First-principles data

cubic Ba2BiTaS6 (Fm-3m, no. 225) (at a pressure of 4 GPa) was studied in MACE-MPA-0 (machine-learned potential), where its bulk modulus equals 66 GPa.
Within r2SCAN, a 2D slab of BaSb2Te4 is found to have a mean in-plane Young's modulus of the sheet of 64.22 N/m.
Within PET-MAD-S 1.6 (machine-learned potential), orthorhombic Al4As3Sb (Pmm2, no. 25) is found to have a shear modulus (Hill average) of 36.50 GPa and a Young's modulus (Hill average) of 91.55 GPa.
trigonal LiCAF (P312, no. 149) was studied in GW (G0W0@PBEsol), where its computed smallest direct gap equals 12.12 eV. Experimentally, LiCaAlF6 (P-31c) has an optical gap of 11.07 eV (VUV absorption edge at 112 nm).
Within PBEsol, trigonal Zn2SeS (P3m1, no. 156) (+2% [11-20] uniaxial strain) is found to have an energy relative to the unstrained cell of 2.124 meV/atom and a uniaxial stress, positive in tension of 1.629 GPa.
monoclinic TaZrTi2N4 (C2/m, no. 12) was studied in SevenNet-l3i5 (machine-learned potential), where its shear modulus (Hill average) equals 110.6 GPa, its Young's modulus (Hill average) equals 292.1 GPa, its Poisson's ratio (Hill average) equals 0.321, its longitudinal speed of sound in a polycrystal equals 7.073 km/s, its transverse speed of sound in a polycrystal equals 3.635 km/s and its elastic Debye temperature equals 553.3 K.
Within PET-OMat-S (machine-learned potential), C49 titanium disilicide (-3% [010] uniaxial strain) is found to have a volume of 14.1 Å³ per atom. Experimentally, unstrained TiSi2 (Fddd) has a volume of 14.14 Å³/atom (diffraction).
Within PBE, tetragonal ZrCoNiSi2 (I-4m2, no. 119) is found to have a net moment of 0.12 μB per atom.
Within LDA, rock-salt TaC (Fm-3m) (+2.25% biaxial strain in the (110) plane) is found to have a density of states within about 0.2 eV of the Fermi level of 0.323 states/eV per atom and a mean Fermi velocity of 9.176 10⁵ m/s.
Within PBEsol, hexagonal niobium disilicide (P6222, no. 180) (constrained to the MoSi2 lattice) is found to have a computed band gap of 0.00 eV. Experimentally, unstrained NbSi2 (P6222) has a band gap of 0 eV (a metal, no gap).
Within LDA, a 2D slab of Ti2SSe3 (-1.5% in-plane uniaxial strain perpendicular to the shortest lattice vector) (remark: doubtful) is found to have a density of states within about 0.2 eV of the Fermi level of 0.282 states/eV per atom.
Within PBE, CsCl-type VRu is found to have an energy of formation of -0.22 eV per atom.
Within PBEsol, rock-salt CrN (Fm-3m) (remark: not the ground state) is found to have an elastic constant C12 of 95.30 GPa, an elastic constant C44 of 66.27 GPa, a largest spin moment on one atom of 1.849 μB, a Poisson's ratio (Hill average) of 0.298, a longitudinal speed of sound in a polycrystal of 7.207 km/s and a transverse speed of sound in a polycrystal of 3.868 km/s. Experimentally, it has an ordered moment of 2.4 μB (for Cr, in the orthorhombic phase below the Néel point, by neutron diffraction). Experimentally, CrN (Fm-3m) has a Poisson's ratio of 0.22 (film).
Within PBE+D3(BJ), Zr5S2Se8 (P-3m1) is found to have an energy of formation of -1.42 eV per atom.
Within PBE, trigonal mercury sulfide (P3221, no. 154) is found to have a volume of 28.1 Å³ per atom. Experiment gives it a volume of 23.55 Å³/atom (diffraction).
Within PBEsol, antiperovskite Ti3InC (Pm-3m, no. 221) is found to have a Poisson's ratio (Hill average) of 0.240, a longitudinal speed of sound in a polycrystal of 6.943 km/s, a transverse speed of sound in a polycrystal of 4.060 km/s and an elastic Debye temperature of 545.7 K.